Simulation summary

Calculations on a (110) slab of MgY$_{2}$Ag (~10 Å thick) with optB88-vdW yield a density of states within about 0.2 eV of the Fermi level of 1.073 states/eV per atom.
With PBEsol+D3(BJ), we obtain for a rhombohedral MgHg$_{3}$Te$_{4}$(11$\bar{2}$0) slab [R3m, No. 160] (slab thickness = 11.5 Å) an electron affinity of 4.04 eV.
Calculations on the (110) surface of TiPtAu [I4mm] (9.4 Å film) with r2SCAN yield a surface energy of 1.53 J/m².
Calculations on orthorhombic InGa$_{5}$P$_{2}$As$_{4}$ [Pmm2, No. 25] with HSE06 yield a calculated widest gap near the Fermi level of 1.468 eV and a calculated gap between filled and empty levels of 1.468 eV.
With r2SCAN, we obtain for the $\mathrm{Pt_{Ge}}$ defect in tetragonal Hf$_{3}$Ge$_{2}$ [P4/mbm, No. 127] (1 of 12 replaced) a lattice constant a of 7.127 Å, a lattice constant c of 3.709 Å, a mean distance from the doped site to its 9 nearest neighbours of 2.792 Å and a change in volume per atom of 0.485 %.
With rVV10, we obtain for a 2D sheet of monoclinic Hf$_{2}$S$_{3}$Se [Pm, No. 6] (thickness 1 layer) a hole mass (harmonic mean over directions) of 0.236 m_e.
With r2SCAN, we obtain for monoclinic Pb$_{2}$HgSnTeSe$_{3}$ [Pm, No. 6] a mean distance from Te to its 6 nearest neighbours of 3.174 Å and a mean distance from Se to its 6 nearest neighbours of 3.077 Å.
Calculations on monoclinic cesium tetrafluoroarsenate(III) (CsAsF$_{4}$) [C2, No. 5] with r2SCAN yield a lattice constant a of 8.366 Å, a lattice constant b of 4.933 Å, a lattice constant c of 6.758 Å, a density of 3.732 g/cm³, a mean distance to the nearest neighbour of 2.029 Å and a mean distance from Cs to its 10 nearest neighbours of 3.211 Å.
With PBEsol, we obtain for the (010) facet of orthorhombic cadmium telluride (CdTe) [Pbca, No. 61] (slab thickness = 18.4 Å) a calculated smallest direct gap of 1.263 eV. As measured, bulk CdTe (F-43m) has a band gap of 1.44 eV.
With r2SCAN, we obtain for monoclinic Au$_{7}$Ag$_{3}$ [C2/m, No. 12] a formation energy of -0.06 eV per atom.
With r2SCAN, we obtain for Co2Pd2Ni5 [C2/m] (remark: without LO-TO splitting) a highest zone-center phonon frequency of 263 cm⁻¹.
Calculations on the (11-20) surface of Mg2Cd3Te5 [R3m] (6.9 Å film) with PBEsol yield an ionization potential of 5.43 eV.
Calculations on In3Al2P4As [Imm2] with PBEsol yield a lattice constant a of 4.060 Å, a lattice constant b of 4.070 Å, a lattice constant c of 28.74 Å, a density of 4.176 g/cm³, a mean distance to the nearest neighbour of 2.456 Å and a shortest distance between two atoms of 2.395 Å.
Calculations on a trigonal Zr$_{3}$RuZn$_{2}$(10$\bar{1}$0) slab [P$\bar{3}$m1, No. 164] (slab thickness = 15.9 Å) with HSE06 yield a calculated band gap of 0.00 eV.
With HSE06, we obtain for Hf3ZrIn3 [P63/m] a density of states within about 0.4 eV of the Fermi level of 0.473 states/eV per atom.
With r2SCAN, we obtain for the $\mathrm{v_{Sr}}^{0}$ defect in tetragonal SrPdSb [I4$_{1}$md, No. 109] (30-atom simulation cell, with respect to the elemental phases) a formation energy of 4.14 eV.
Calculations on Cu substituting for Zn in ZnTa2N4 [I41/amd] (1 in 4) with OFR2 (remark: doubtful: the moment doesn't fit the electron count, so bands are partly filled on this k-mesh) yield a net spin moment of the cell of 0.707 μB and a largest spin moment on one atom of 0.303 μB.
With r2SCAN, we obtain for tetragonal CoPd$_{4}$Ni$_{4}$ [I4/mmm, No. 139] a calculated band gap of 0.00 eV.
With MACE-MPA-0 (machine-learned potential), we obtain for H substituting for O in rhombohedral KNbO3 [R3m] (1 in 21) a substitution energy of 3.73 eV.
Calculations on a cubic Ni$_{6}$BSn$_{2}$(111) slab [Fm$\bar{3}$m, No. 225] (slab thickness = 4.3 Å) with MACE-MPA-0 (machine-learned potential) yield a surface energy of 1.23 J/m².
Calculations on a (010) slab of Ca$_{2}$Pt$_{2}$Cd (approximately 9 Å thick, with Ni on the outermost Pt sites) with PBEsol yield a density of states within about 0.2 eV of the Fermi level of 0.474 states/eV per atom.
Calculations on a 2D sheet of Hf$_{2}$TiSe$_{4}$Te$_{2}$ with MS-PBEl yield a work function of 4.95 eV.
Calculations on an orthorhombic Rh$_{2}$Ni$_{3}$(001) slab [Immm, No. 71] (slab thickness = 12.8 Å) with WC (remark: doubtful: it includes the strain energy of another functional's geometry) yield a surface energy of 2.72 J/m².
Calculations on a sheet of ScSiSe3 [R-3] (1 layer) with HSE12 yield a calculated smallest direct gap of 2.551 eV and a hole mass (harmonic mean over directions) of 0.296 m_e.
Calculations on the $\mathrm{Lu_{Sc}}$ defect in rhombohedral ScCrS$_{3}$ [R$\bar{3}$, No. 148] (1 of 6 replaced) with optB88-vdW yield a net spin moment of the cell of 18 μB and a largest spin moment on one atom of 2.975 μB.
Calculations on a tetragonal WMoSi$_{2}$(110) slab [P4mm, No. 99] (slab thickness = 8.9 Å) with r2SCAN yield a mean distance to the nearest neighbour of 2.553 Å, a distance between the film's outermost nuclei of 6.976 Å and a shortest distance between two atoms of 2.503 Å.
With PBE0, we obtain for BeZn3Te4 [P-4m2] a calculated widest gap near the Fermi level of 3.268 eV and a calculated gap between filled and empty levels of 3.268 eV.
With HSE06, we obtain for rhombohedral Cs$_{5}$AuAs$_{2}$ [R$\bar{3}$m, No. 166] a formation energy of -0.43 eV per atom.
With r2SCAN, we obtain for a tetragonal molybdenum dioxide(101) slab (slab thickness = 7.8 Å) (remark: doubtful) a mean distance to the nearest neighbour of 1.935 Å, a distance between the film's outermost nuclei of 6.436 Å and a shortest distance between two atoms of 1.897 Å.
With r2SCAN, we obtain for the $\mathrm{N_{i}}^{0}$ defect in tetragonal BaLaSb [I4/mmm, No. 139] (30-atom host supercell) a density of states within about 0.4 eV of the Fermi level of 0.991 states/eV per atom.
With HSE06+D3(BJ), we obtain for the $\mathrm{v_{I}}^{0}$ defect (site 2 of 2) in hexagonal silver iodide (AgI) [P6$_{3}$mc, No. 186] (32-atom simulation cell, I-rich chemical potentials) (remark: doubtful: it includes the strain energy of another functional's geometry) a formation energy of 3.55 eV.
With PBEsol, we obtain for the $\mathrm{Sr_{La}}$ defect in hexagonal La$_{2}$Ni$_{2}$GeAs [P$\bar{6}$m2, No. 187] (1 of 8 replaced) a density of states within about 0.4 eV of the Fermi level of 0.729 states/eV per atom.